Relaxed structures from a DFT study of interstitial Fe in MgF2 (P42/mnm)

They can include metastable forms and reference structures, such as a clean host or a free molecule. Learned potentials proposed many of the starting structures, and made any amorphous part.

A periodic cell (F52FeMg26, charge +2, atomic moments summing to 3.9 μB), relaxed in r2SCAN with forces of up to 0.11 eV/Å left:
79
Lattice="9.2388 0 -3.0447 0 4.6194 -9.1341 4.6194 9.2388 0" pbc="T T T"
Mg 6.93 7.019 -10.65
F 10.169 8.415 -10.652
F 10.191 12.952 -10.716
F 8.264 5.532 -10.583
F 8.287 10.069 -10.647
Mg 11.526 11.464 -10.649
F 10.653 6.038 -9.188
F 12.46 12.463 -9.167
Fe 2.3 4.623 -9.127
Mg 4.972 4.575 -9.134
Mg 9.239 4.647 -9.092
F 6.027 6.126 -9.128
F 1.218 6.223 -9.125
F 3.231 7.805 -9.127
F 7.871 7.855 -9.13
Mg 4.609 9.242 -9.127
Mg 9.26 9.235 -9.106
F 5.987 10.68 -9.127
F 10.595 10.69 -9.1
F 8 12.261 -9.129
F 3.599 5.452 -7.752
F 0.996 3.792 -7.743
F 8.292 5.538 -7.617
Mg 6.961 6.993 -7.594
F 10.196 8.332 -7.609
F 5.561 8.388 -7.61
F 3.677 10.088 -7.591
F 8.32 10.067 -7.581
F 12.943 10.136 -7.608
Mg 11.584 11.531 -7.588
F 5.582 3.731 -7.549
Mg 2.321 7.117 -7.528
Mg 6.92 11.358 -7.539
F 3.189 3.208 -6.148
F 7.846 3.21 -6.076
Mg 4.608 4.608 -6.063
Mg 9.182 4.653 -6.093
F 10.598 6.029 -6.103
F 5.943 6.071 -6.131
F 7.859 7.835 -6.062
Mg 4.63 9.226 -6.062
Mg 9.275 9.211 -6.072
F 10.612 10.653 -6.089
F 3.283 7.813 -6.03
F 5.957 10.662 -6.041
Mg 2.299 2.313 -4.56
Mg 6.873 2.333 -4.577
F 0.91 3.726 -4.56
F 5.515 3.73 -4.558
F 10.138 3.798 -4.583
F 3.659 5.494 -4.588
F 8.26 5.532 -4.557
Mg 6.902 6.946 -4.588
Mg 11.496 6.872 -4.571
F 8.309 10.139 -4.56
F 12.875 10.133 -4.615
Mg 2.315 6.918 -4.533
F 10.164 8.326 -4.548
F 5.559 8.37 -4.532
F 3.261 3.203 -3.079
F 7.862 3.173 -3.065
Mg 4.588 4.638 -3.059
Mg 9.196 4.629 -3.058
F 5.935 6.051 -3.09
Mg 9.217 9.217 -3.073
Mg 4.61 9.257 -3.058
F 1.409 1.418 -2.971
F 5.996 1.401 -2.998
F 10.585 6.011 -3.035
F 12.429 7.739 -3.036
F 3.274 7.794 -2.99
F 7.802 7.827 -2.978
Mg 13.485 9.29 -3.03
Mg 2.297 2.506 -1.581
Mg 6.897 6.748 -1.593
F 5.54 3.776 -1.53
F 3.658 5.478 -1.511
F 3.603 0.835 -1.377
F 5.62 8.413 -1.368

A periodic cell (F52FeMg26, charge +4, atomic moments summing to 2 μB), relaxed in r2SCAN with forces of up to 0.21 eV/Å left:
79
Lattice="9.2388 0 -3.0447 0 4.6194 -9.1341 4.6194 9.2388 0" pbc="T T T"
F 10.481 13.101 -10.788
F 10.212 8.472 -10.692
Mg 11.533 11.275 -10.696
Mg 6.949 7.203 -10.605
F 8.27 10.006 -10.606
F 8.002 5.379 -10.51
Mg 9.417 4.641 -9.213
F 10.62 6.145 -9.218
F 3.28 7.778 -9.151
F 12.486 12.398 -9.197
Fe 2.312 4.625 -9.131
Mg 6.532 4.586 -9.069
F 1.341 6.141 -9.124
F 5.924 6.34 -9.13
F 7.992 7.796 -9.087
Mg 4.621 9.241 -9.127
Mg 9.312 9.21 -9.085
F 5.963 10.702 -9.103
F 10.573 10.706 -9.118
F 7.893 12.338 -9.13
F 3.354 5.347 -7.879
F 1.266 3.88 -7.812
F 8.076 5.378 -7.821
F 5.67 3.741 -7.61
Mg 6.972 7.104 -7.556
F 10.312 8.408 -7.568
F 5.668 8.511 -7.582
F 3.631 9.943 -7.563
F 8.359 10.012 -7.554
F 12.9 10.052 -7.592
Mg 2.351 7.197 -7.545
Mg 6.976 11.287 -7.529
Mg 11.532 11.38 -7.543
F 3.262 3.148 -6.15
F 7.892 3.172 -6.17
Mg 9.157 4.661 -6.157
F 5.919 6.109 -6.182
F 10.505 6.106 -6.152
Mg 4.651 4.567 -6.114
F 3.384 7.741 -6.043
F 7.977 7.753 -6.013
Mg 4.673 9.216 -6.024
Mg 9.326 9.198 -6.01
F 5.907 10.743 -6.042
F 10.59 10.687 -5.994
Mg 2.313 2.31 -4.56
Mg 6.949 2.478 -4.62
F 0.965 3.807 -4.604
F 5.582 3.807 -4.572
F 10.123 3.847 -4.611
F 3.625 5.439 -4.639
F 8.171 5.451 -4.598
Mg 11.511 6.755 -4.609
Mg 6.874 6.922 -4.577
F 12.812 10.118 -4.554
Mg 2.371 6.937 -4.542
F 5.619 8.42 -4.48
F 8.28 10.051 -4.517
F 10.408 8.481 -4.343
F 3.335 3.116 -3.078
Mg 4.571 4.641 -3.095
Mg 9.171 4.651 -3.079
F 5.859 6.117 -3.077
F 10.49 6.065 -3.079
Mg 11.951 9.275 -3.094
F 1.36 1.475 -2.972
F 5.996 1.459 -2.968
F 7.911 3.154 -3.046
F 12.556 7.523 -3.035
Mg 9.066 9.218 -2.951
Mg 4.594 9.292 -3.005
F 7.864 7.714 -2.947
F 3.326 7.751 -2.937
Mg 2.267 2.57 -1.59
F 5.611 3.917 -1.556
Mg 6.893 6.662 -1.577
F 3.573 5.346 -1.539
F 3.357 0.741 -1.312
F 5.885 8.512 -1.243

A periodic cell (F52FeMg26, charge +4, atomic moments summing to 3.9 μB), relaxed in r2SCAN:
79
Lattice="9.2388 0 -3.0447 0 4.6194 -9.1341 4.6194 9.2388 0" pbc="T T T"
F 10.483 13.099 -10.789
F 10.205 8.458 -10.693
Mg 11.538 11.278 -10.691
Mg 6.944 7.2 -10.609
F 8.277 10.019 -10.607
F 7.999 5.38 -10.51
Mg 9.425 4.622 -9.217
F 10.611 6.151 -9.216
F 12.476 12.392 -9.186
Fe 2.313 4.62 -9.126
Mg 6.534 4.591 -9.074
F 1.338 6.098 -9.121
F 5.924 6.342 -9.129
F 3.264 7.775 -9.141
F 7.981 7.805 -9.092
Mg 4.622 9.24 -9.127
Mg 9.305 9.211 -9.084
F 5.98 10.705 -9.113
F 10.569 10.702 -9.12
F 7.905 12.38 -9.134
F 3.359 5.374 -7.837
F 8.079 5.378 -7.825
F 1.221 3.815 -7.72
F 5.661 3.742 -7.62
Mg 6.972 7.103 -7.56
F 10.299 8.408 -7.566
F 5.668 8.518 -7.581
F 3.633 9.938 -7.558
F 8.346 10.035 -7.564
F 12.895 10.048 -7.585
Mg 2.367 7.214 -7.512
Mg 6.925 11.28 -7.497
Mg 11.533 11.383 -7.545
F 3.269 3.135 -6.15
F 7.892 3.17 -6.169
Mg 9.16 4.652 -6.154
F 5.921 6.112 -6.186
Mg 4.648 4.571 -6.119
F 10.504 6.099 -6.144
F 3.385 7.747 -6.017
F 7.977 7.761 -6.021
Mg 4.672 9.208 -6.012
Mg 9.321 9.208 -6.012
F 5.9 10.722 -6.005
F 10.59 10.688 -5.996
Mg 2.313 2.311 -4.56
Mg 6.948 2.477 -4.621
F 0.967 3.803 -4.595
F 5.586 3.811 -4.581
F 10.135 3.824 -4.602
F 3.618 5.44 -4.649
F 8.183 5.451 -4.599
Mg 11.51 6.757 -4.605
Mg 6.883 6.925 -4.588
Mg 2.36 6.934 -4.532
F 5.624 8.419 -4.471
F 8.277 10.056 -4.525
F 12.821 10.118 -4.544
F 10.403 8.482 -4.34
F 3.344 3.137 -3.113
Mg 9.177 4.648 -3.082
Mg 4.572 4.652 -3.108
F 5.858 6.112 -3.103
F 10.5 6.054 -3.074
Mg 11.947 9.268 -3.091
F 1.354 1.486 -2.97
F 6.005 1.467 -2.98
F 7.913 3.157 -3.046
F 12.559 7.518 -3.036
Mg 4.594 9.289 -3.001
F 3.322 7.747 -2.934
F 7.87 7.709 -2.949
Mg 9.057 9.238 -2.947
Mg 2.318 2.579 -1.622
F 5.61 3.922 -1.562
Mg 6.877 6.644 -1.608
F 3.574 5.341 -1.54
F 3.403 0.805 -1.399
F 5.885 8.486 -1.283

A periodic cell (F52FeMg26, atomic moments summing to 2.1 μB), relaxed in r2SCAN with forces of up to 0.18 eV/Å left:
79
Lattice="9.2388 0 -3.0447 0 4.6194 -9.1341 4.6194 9.2388 0" pbc="T T T"
F 8.348 5.528 -10.659
Mg 6.97 6.965 -10.673
F 8.331 10.151 -10.658
F 10.151 8.334 -10.64
Mg 11.514 11.514 -10.628
F 10.134 12.95 -10.641
F 10.655 5.989 -9.153
F 1.261 6.203 -9.238
Fe 2.309 4.625 -9.126
Mg 9.219 4.602 -9.121
Mg 4.821 4.725 -9.112
F 6.159 6.059 -9.127
F 3.2 7.892 -9.131
F 7.851 7.873 -9.135
Mg 4.623 9.241 -9.127
Mg 9.235 9.248 -9.121
F 6.047 10.588 -9.125
F 10.628 10.627 -9.103
F 12.367 12.497 -9.106
F 7.986 12.281 -9.009
F 5.556 3.726 -7.575
F 8.359 5.557 -7.607
Mg 11.528 6.917 -7.618
Mg 2.35 6.969 -7.589
Mg 6.972 6.966 -7.579
F 5.529 8.325 -7.6
F 10.123 8.307 -7.61
F 3.713 10.149 -7.592
F 8.316 10.11 -7.572
F 12.955 10.171 -7.615
Mg 11.545 11.547 -7.592
F 3.951 5.73 -7.505
Mg 6.872 11.442 -7.53
F 5.293 12.676 -7.502
F 3.199 3.232 -6.091
F 7.838 3.226 -6.079
Mg 4.652 4.626 -6.055
Mg 9.225 4.623 -6.092
F 6.106 5.998 -6.055
F 10.637 5.992 -6.108
F 3.181 7.885 -6.057
F 7.845 7.865 -6.058
F 12.373 7.863 -6.111
Mg 4.61 9.217 -6.072
Mg 9.258 9.234 -6.074
F 10.646 10.632 -6.085
F 6.045 10.55 -6.012
Mg 2.312 2.31 -4.561
Mg 6.939 2.311 -4.572
F 0.878 3.679 -4.563
F 5.528 3.687 -4.551
F 10.165 3.75 -4.592
F 3.738 5.565 -4.563
F 8.358 5.552 -4.557
Mg 11.509 6.893 -4.586
F 5.505 8.295 -4.558
F 10.122 8.302 -4.559
F 12.929 10.133 -4.586
F 8.365 10.181 -4.559
Mg 6.953 6.941 -4.548
F 6.113 1.364 -3.058
F 7.853 3.235 -3.062
F 3.198 3.307 -3.107
F 6.065 5.973 -3.063
Mg 13.665 9.128 -3.052
Mg 4.59 9.234 -3.066
F 1.424 1.389 -3.03
Mg 4.634 4.641 -3.049
Mg 9.246 4.615 -3.043
F 10.631 5.987 -3.031
F 12.323 7.799 -3.039
F 7.825 7.872 -3.013
Mg 9.262 9.257 -3.045
F 3.947 1.179 -1.617
Mg 2.369 2.416 -1.589
F 5.288 8.125 -1.62
F 5.529 3.709 -1.528
F 3.715 5.534 -1.521
Mg 6.891 6.899 -1.532

A periodic cell (F52FeMg26, atomic moments summing to 3.5 μB), relaxed in r2SCAN:
79
Lattice="9.2388 0 -3.0447 0 4.6194 -9.1341 4.6194 9.2388 0" pbc="T T T"
Mg 6.93 6.976 -10.652
F 8.293 10.056 -10.707
F 10.228 12.965 -10.699
F 8.254 5.515 -10.601
F 10.189 8.423 -10.593
Mg 11.551 11.503 -10.646
Fe 2.312 4.618 -9.127
Mg 4.854 4.568 -9.118
Mg 9.223 4.618 -9.113
F 10.624 6.026 -9.134
F 6.072 6.055 -9.117
F 1.027 6.407 -9.144
F 3.207 7.859 -9.121
F 7.852 7.855 -9.126
Mg 4.622 9.24 -9.128
Mg 9.218 9.281 -9.112
F 6.037 10.619 -9.135
F 10.636 10.655 -9.102
F 8.223 12.07 -9.11
F 12.434 12.458 -9.117
F 8.321 5.538 -7.607
F 3.819 5.619 -7.573
Mg 11.539 6.935 -7.614
Mg 2.284 7 -7.582
Mg 6.953 6.959 -7.59
F 5.545 8.341 -7.605
F 10.159 8.34 -7.61
F 3.716 10.133 -7.599
F 12.957 10.14 -7.613
Mg 6.942 11.475 -7.586
Mg 11.576 11.531 -7.587
F 5.421 12.86 -7.567
F 5.621 3.741 -7.534
F 8.286 10.052 -7.539
F 3.226 3.219 -6.094
F 7.864 3.21 -6.074
Mg 4.631 4.637 -6.061
Mg 9.223 4.644 -6.098
F 6.037 6.035 -6.07
F 10.616 6.041 -6.107
F 3.23 7.848 -6.066
F 7.867 7.819 -6.057
Mg 4.633 9.227 -6.08
Mg 9.26 9.216 -6.066
F 6.022 10.621 -6.058
F 10.62 10.649 -6.09
Mg 2.312 2.311 -4.561
Mg 6.907 2.329 -4.576
F 0.905 3.71 -4.562
F 5.527 3.721 -4.553
F 10.197 3.807 -4.626
F 3.699 5.536 -4.558
F 8.322 5.519 -4.555
Mg 6.942 6.925 -4.551
Mg 11.528 6.901 -4.574
F 5.543 8.323 -4.562
F 10.16 8.323 -4.558
F 12.862 10.119 -4.628
F 8.338 10.151 -4.558
F 3.222 3.237 -3.063
F 7.846 3.204 -3.062
Mg 9.263 4.579 -3.054
F 6.014 6.011 -3.054
F 3.204 7.826 -3.05
Mg 4.611 9.223 -3.059
Mg 9.257 9.242 -3.051
Mg 9.01 0.05 -3.046
F 1.398 1.402 -3.027
F 6.045 1.403 -3.047
Mg 4.611 4.633 -3.042
F 10.629 6.004 -3.038
F 7.857 7.833 -3.032
F 12.409 7.804 -3.047
F 3.819 0.996 -1.549
Mg 2.301 2.385 -1.536
F 5.526 3.726 -1.523
F 3.697 5.518 -1.516
Mg 6.96 6.861 -1.539
F 5.423 8.24 -1.55

A periodic cell (F52FeMg26, charge -2, atomic moments summing to 2.1 μB), relaxed in r2SCAN with forces of up to 0.20 eV/Å left:
79
Lattice="9.2388 0 -3.0447 0 4.6194 -9.1341 4.6194 9.2388 0" pbc="T T T"
F 8.183 10.011 -10.868
F 8.301 5.515 -10.665
Mg 6.929 6.929 -10.67
Mg 11.583 11.511 -10.652
F 10.263 12.961 -10.736
F 10.132 8.443 -10.57
Mg 4.67 9.256 -9.154
Mg 4.776 4.445 -9.13
Fe 2.417 4.65 -9.113
Mg 9.196 4.639 -9.126
F 6.096 5.971 -9.12
F 10.61 6.048 -9.136
F 1.12 6.412 -9.112
F 7.806 7.878 -9.143
F 3.187 7.958 -9.133
Mg 9.093 9.488 -9.132
F 10.847 10.517 -9.114
F 6.101 10.553 -9.144
F 8.649 11.524 -9.11
F 12.359 12.518 -9.081
Mg 7.021 11.674 -7.696
F 8.336 5.556 -7.602
Mg 6.931 6.947 -7.6
Mg 2.299 7.047 -7.586
Mg 11.49 6.99 -7.645
F 5.524 8.316 -7.602
F 10.074 8.363 -7.634
F 3.773 10.177 -7.64
F 13.012 10.202 -7.602
Mg 11.564 11.527 -7.59
F 5.628 3.745 -7.492
F 5.241 12.744 -7.46
F 3.884 5.877 -7.417
F 8.153 9.989 -7.404
F 7.871 3.202 -6.079
Mg 9.237 4.634 -6.105
Mg 4.596 4.679 -6.081
F 10.617 6.046 -6.117
F 12.342 7.907 -6.148
Mg 9.228 9.196 -6.053
Mg 4.65 9.28 -6.1
F 10.636 10.619 -6.095
F 6.029 10.656 -6.064
F 3.257 3.237 -6.009
F 6.083 5.999 -6.05
F 7.864 7.77 -6.043
F 3.172 7.972 -6.04
Mg 2.305 2.315 -4.577
Mg 6.934 2.304 -4.586
F 0.883 3.722 -4.57
F 5.537 3.724 -4.566
F 10.202 3.771 -4.642
F 8.343 5.49 -4.581
Mg 11.542 6.923 -4.592
F 5.532 8.322 -4.597
F 10.151 8.32 -4.558
F 12.934 10.128 -4.602
F 8.347 10.162 -4.551
F 3.701 5.604 -4.55
Mg 6.939 6.894 -4.532
F 1.408 1.406 -3.052
F 6.096 1.368 -3.101
F 7.859 3.168 -3.088
F 3.178 3.319 -3.101
Mg 9.27 4.548 -3.067
Mg 4.631 4.658 -3.057
F 6.019 6.02 -3.062
F 10.649 5.987 -3.054
F 7.894 7.831 -3.124
F 12.394 7.808 -3.067
Mg 13.801 9.138 -3.064
Mg 4.612 9.23 -3.076
Mg 9.244 9.261 -3.027
F 3.98 1.254 -1.686
F 5.236 8.096 -1.689
F 5.517 3.692 -1.554
Mg 2.355 2.344 -1.535
F 3.711 5.544 -1.538
Mg 7.037 7.069 -1.429

A periodic cell (F52FeMg26, charge -2, atomic moments summing to 3.3 μB), relaxed in r2SCAN with forces of up to 0.10 eV/Å left:
79
Lattice="9.2388 0 -3.0447 0 4.6194 -9.1341 4.6194 9.2388 0" pbc="T T T"
F 8.238 10.013 -10.786
Mg 6.944 6.95 -10.668
F 10.217 12.983 -10.662
F 8.27 5.501 -10.646
Mg 11.526 11.515 -10.624
F 10.202 8.458 -10.536
Fe 2.321 4.633 -9.202
F 3.192 7.9 -9.152
F 8.37 11.855 -9.188
Mg 4.807 4.604 -9.056
Mg 9.201 4.624 -9.14
F 6.147 6.013 -9.125
F 10.614 6.029 -9.13
F 7.822 7.87 -9.124
Mg 4.628 9.241 -9.125
Mg 9.138 9.375 -9.127
F 6.062 10.571 -9.101
F 10.684 10.617 -9.078
F 12.386 12.482 -9.076
F 0.999 6.513 -9.039
F 8.349 5.557 -7.608
Mg 6.927 6.942 -7.573
Mg 2.354 6.957 -7.598
Mg 11.485 6.97 -7.646
F 5.548 8.349 -7.587
F 10.058 8.337 -7.636
F 3.721 10.16 -7.602
F 12.993 10.172 -7.597
Mg 11.573 11.527 -7.574
Mg 6.995 11.633 -7.637
F 5.625 3.737 -7.497
F 8.257 10.077 -7.48
F 5.253 12.737 -7.507
F 4.146 6.013 -7.377
F 12.262 7.952 -6.186
F 7.865 3.218 -6.07
Mg 9.245 4.636 -6.103
Mg 4.628 4.687 -6.061
F 10.627 6.035 -6.111
F 7.86 7.821 -6.05
Mg 9.244 9.217 -6.061
Mg 4.64 9.258 -6.074
F 6.049 10.634 -6.078
F 10.631 10.632 -6.085
F 3.267 3.229 -6.012
F 6.192 5.94 -6
F 3.16 7.958 -6.032
F 10.2 3.767 -4.651
Mg 2.312 2.315 -4.576
Mg 6.926 2.319 -4.579
F 0.896 3.726 -4.584
F 5.512 3.696 -4.552
F 8.398 5.511 -4.551
Mg 11.573 6.934 -4.597
F 5.543 8.287 -4.58
F 10.139 8.31 -4.557
F 12.883 10.12 -4.625
F 3.707 5.589 -4.53
Mg 6.989 6.896 -4.525
F 8.347 10.147 -4.543
F 1.354 1.434 -3.124
F 6.086 1.381 -3.084
F 7.837 3.205 -3.077
F 3.188 3.256 -3.07
F 6.073 5.93 -3.087
F 7.899 7.811 -3.065
Mg 13.697 9.17 -3.093
Mg 9.308 4.529 -3.042
Mg 4.611 4.62 -3.038
F 10.645 5.994 -3.044
F 12.305 7.838 -3.014
Mg 4.635 9.174 -3.027
Mg 9.269 9.242 -3.026
F 4.976 7.791 -1.706
F 3.972 1.152 -1.622
Mg 2.273 2.28 -1.531
F 5.522 3.697 -1.523
F 3.674 5.487 -1.522
Mg 6.888 6.95 -1.509

A periodic cell (F52FeMg26, charge -1, atomic moments summing to 1.1 μB), relaxed in r2SCAN with forces of up to 0.16 eV/Å left:
79
Lattice="9.2388 0 -3.0447 0 4.6194 -9.1341 4.6194 9.2388 0" pbc="T T T"
Mg 6.954 6.943 -10.672
F 8.324 10.132 -10.691
F 10.165 12.962 -10.652
F 8.318 5.518 -10.647
F 10.157 8.348 -10.609
Mg 11.528 11.536 -10.627
Fe 2.318 4.62 -9.128
Mg 9.199 4.615 -9.115
Mg 4.756 4.727 -9.113
F 6.159 6.03 -9.117
F 10.631 6.003 -9.11
F 1.164 6.25 -9.133
F 3.187 7.901 -9.127
F 7.835 7.869 -9.128
Mg 4.621 9.24 -9.127
Mg 9.203 9.273 -9.126
F 6.056 10.576 -9.126
F 10.63 10.628 -9.108
F 8.088 12.228 -9.121
F 12.339 12.511 -9.074
F 5.543 3.73 -7.561
F 8.361 5.56 -7.583
Mg 2.345 6.914 -7.596
Mg 11.516 6.937 -7.624
Mg 6.952 6.95 -7.576
F 5.525 8.32 -7.598
F 10.096 8.322 -7.611
F 8.307 10.146 -7.569
F 3.713 10.161 -7.597
F 12.956 10.179 -7.621
Mg 11.525 11.549 -7.59
Mg 6.883 11.58 -7.59
F 5.197 12.651 -7.452
F 4.027 5.828 -7.442
F 7.838 3.227 -6.081
Mg 9.249 4.609 -6.084
F 10.646 5.994 -6.103
F 3.165 7.908 -6.054
F 7.836 7.864 -6.062
F 12.338 7.891 -6.137
Mg 4.619 9.236 -6.084
Mg 9.232 9.25 -6.082
F 10.644 10.632 -6.083
F 3.219 3.242 -6.05
Mg 4.646 4.639 -6.05
F 6.142 5.97 -6.029
F 6.066 10.574 -6.048
Mg 2.312 2.311 -4.561
Mg 6.956 2.31 -4.574
F 0.876 3.682 -4.564
F 10.175 3.714 -4.595
F 8.385 5.537 -4.555
Mg 11.53 6.91 -4.59
F 5.506 8.287 -4.578
F 10.121 8.3 -4.582
F 12.94 10.13 -4.602
F 8.366 10.178 -4.556
F 5.526 3.68 -4.545
F 3.737 5.573 -4.542
Mg 6.965 6.923 -4.541
F 1.405 1.379 -3.07
F 6.14 1.35 -3.09
F 7.852 3.232 -3.057
F 3.179 3.285 -3.072
F 6.078 5.951 -3.066
F 7.851 7.856 -3.056
Mg 13.728 9.13 -3.051
Mg 4.596 9.221 -3.07
Mg 9.282 9.244 -3.05
Mg 4.625 4.623 -3.037
Mg 9.277 4.588 -3.039
F 10.647 5.99 -3.037
F 12.322 7.829 -3.048
F 4.044 1.207 -1.665
F 5.213 8.029 -1.68
Mg 2.36 2.282 -1.532
F 5.529 3.698 -1.523
F 3.717 5.539 -1.523
Mg 6.897 6.947 -1.523

A periodic cell (F52FeMg26, charge -1, atomic moments summing to 2.9 μB), relaxed in r2SCAN with forces of up to 0.12 eV/Å left:
79
Lattice="9.2388 0 -3.0447 0 4.6194 -9.1341 4.6194 9.2388 0" pbc="T T T"
Mg 6.941 6.958 -10.665
F 8.295 10.069 -10.731
F 10.213 12.97 -10.687
F 8.27 5.509 -10.613
F 10.186 8.411 -10.568
Mg 11.541 11.52 -10.634
Fe 2.315 4.621 -9.129
Mg 4.824 4.631 -9.109
Mg 9.201 4.608 -9.115
F 6.134 6.036 -9.111
F 10.629 5.997 -9.126
F 0.962 6.477 -9.135
F 3.186 7.901 -9.135
F 7.833 7.872 -9.126
Mg 4.622 9.24 -9.128
Mg 9.191 9.305 -9.118
F 6.059 10.578 -9.12
F 10.657 10.623 -9.099
F 8.288 12.003 -9.118
F 12.363 12.491 -9.081
F 8.349 5.559 -7.596
Mg 2.299 6.944 -7.612
Mg 11.519 6.938 -7.636
Mg 6.952 6.955 -7.576
F 5.527 8.32 -7.598
F 10.109 8.324 -7.616
F 3.726 10.157 -7.598
F 12.965 10.168 -7.621
Mg 11.547 11.538 -7.585
Mg 6.936 11.553 -7.593
F 5.594 3.739 -7.525
F 3.987 5.786 -7.467
F 8.281 10.076 -7.524
F 5.239 12.688 -7.479
F 3.225 3.246 -6.053
F 7.847 3.226 -6.077
Mg 9.234 4.634 -6.096
F 10.633 6.02 -6.116
F 3.182 7.893 -6.067
F 12.356 7.873 -6.136
Mg 4.625 9.233 -6.083
Mg 9.248 9.225 -6.069
F 6.059 10.585 -6.053
F 10.636 10.632 -6.087
Mg 4.646 4.647 -6.048
F 6.123 5.989 -6.03
F 7.849 7.84 -6.049
Mg 2.312 2.311 -4.561
Mg 6.936 2.32 -4.579
F 0.88 3.69 -4.563
F 10.201 3.784 -4.641
F 8.372 5.535 -4.55
Mg 11.529 6.905 -4.589
F 5.516 8.291 -4.577
F 10.131 8.3 -4.569
F 12.89 10.121 -4.637
F 8.363 10.171 -4.558
F 5.517 3.691 -4.544
F 3.727 5.569 -4.543
Mg 6.963 6.922 -4.529
F 1.399 1.376 -3.068
F 6.116 1.369 -3.084
F 7.826 3.235 -3.066
F 3.185 3.275 -3.068
F 6.062 5.965 -3.054
F 12.347 7.823 -3.054
Mg 4.597 9.213 -3.072
Mg 13.662 9.224 -3.054
Mg 4.618 4.627 -3.037
Mg 9.29 4.555 -3.047
F 10.649 5.987 -3.039
F 7.853 7.862 -3.039
Mg 9.279 9.252 -3.049
F 5.252 8.069 -1.658
F 4 1.169 -1.637
Mg 2.307 2.309 -1.528
F 5.517 3.701 -1.523
F 3.716 5.539 -1.522
Mg 6.943 6.918 -1.508

A periodic cell (F52FeMg26, charge +1, atomic moments summing to 2.9 μB), relaxed in r2SCAN with forces of up to 0.14 eV/Å left:
79
Lattice="9.2388 0 -3.0447 0 4.6194 -9.1341 4.6194 9.2388 0" pbc="T T T"
Mg 6.922 6.997 -10.65
F 8.284 10.076 -10.668
F 10.207 12.958 -10.704
F 8.25 5.526 -10.595
F 10.173 8.409 -10.631
Mg 11.534 11.487 -10.649
F 10.631 6.032 -9.157
Fe 2.299 4.622 -9.127
Mg 4.886 4.577 -9.133
Mg 9.227 4.63 -9.107
F 6.036 6.09 -9.122
F 1.147 6.265 -9.12
F 3.22 7.812 -9.125
F 7.857 7.855 -9.129
Mg 4.609 9.242 -9.127
Mg 9.236 9.255 -9.112
F 5.998 10.672 -9.129
F 10.606 10.675 -9.105
F 8.071 12.219 -9.135
F 12.451 12.453 -9.143
F 0.895 3.736 -7.652
F 3.683 5.507 -7.668
F 5.59 3.736 -7.554
F 8.303 5.533 -7.61
Mg 11.54 6.929 -7.595
Mg 2.295 7.037 -7.559
Mg 6.952 6.973 -7.594
F 10.17 8.341 -7.608
F 5.548 8.365 -7.61
F 3.691 10.111 -7.596
F 8.297 10.084 -7.575
F 12.942 10.133 -7.607
Mg 6.922 11.448 -7.568
Mg 11.574 11.533 -7.59
F 3.201 3.22 -6.119
F 7.85 3.207 -6.076
Mg 4.61 4.626 -6.071
Mg 9.203 4.64 -6.092
F 10.602 6.032 -6.101
F 5.978 6.058 -6.104
F 3.249 7.824 -6.057
F 7.855 7.832 -6.064
Mg 4.626 9.227 -6.071
Mg 9.254 9.224 -6.073
F 5.985 10.649 -6.06
F 10.608 10.656 -6.09
Mg 2.299 2.312 -4.56
Mg 6.883 2.332 -4.575
F 0.904 3.718 -4.561
F 5.515 3.732 -4.558
F 10.161 3.782 -4.59
F 3.672 5.516 -4.575
F 8.286 5.523 -4.558
Mg 6.917 6.936 -4.571
Mg 11.504 6.891 -4.571
F 10.155 8.332 -4.554
F 8.314 10.147 -4.559
F 12.866 10.128 -4.611
F 5.546 8.349 -4.545
F 3.234 3.214 -3.06
F 7.851 3.189 -3.06
Mg 9.221 4.61 -3.053
F 5.969 6.041 -3.063
Mg 9.23 9.235 -3.058
Mg 8.951 0.048 -3.031
F 1.397 1.406 -3.001
F 6.006 1.412 -3.021
Mg 4.592 4.638 -3.05
F 10.599 6.011 -3.037
F 3.24 7.806 -3.017
F 7.825 7.833 -3.009
F 12.419 7.774 -3.043
Mg 4.608 9.238 -3.049
Mg 2.295 2.416 -1.552
Mg 6.923 6.828 -1.561
F 3.703 0.89 -1.468
F 5.526 3.753 -1.524
F 3.67 5.5 -1.511
F 5.534 8.357 -1.452
